formula & space group & functional & result & experiment \\
\hline
Na3TiF6 & P21/c & r2SCAN & E$_f$ -3.29 eV per atom & - \\
Rb4OBr2 & I4/mmm & r2SCAN+rVV10 & volume per atom 35.4 Å³/atom & volume = 36.52 Å³/atom (diffraction) \\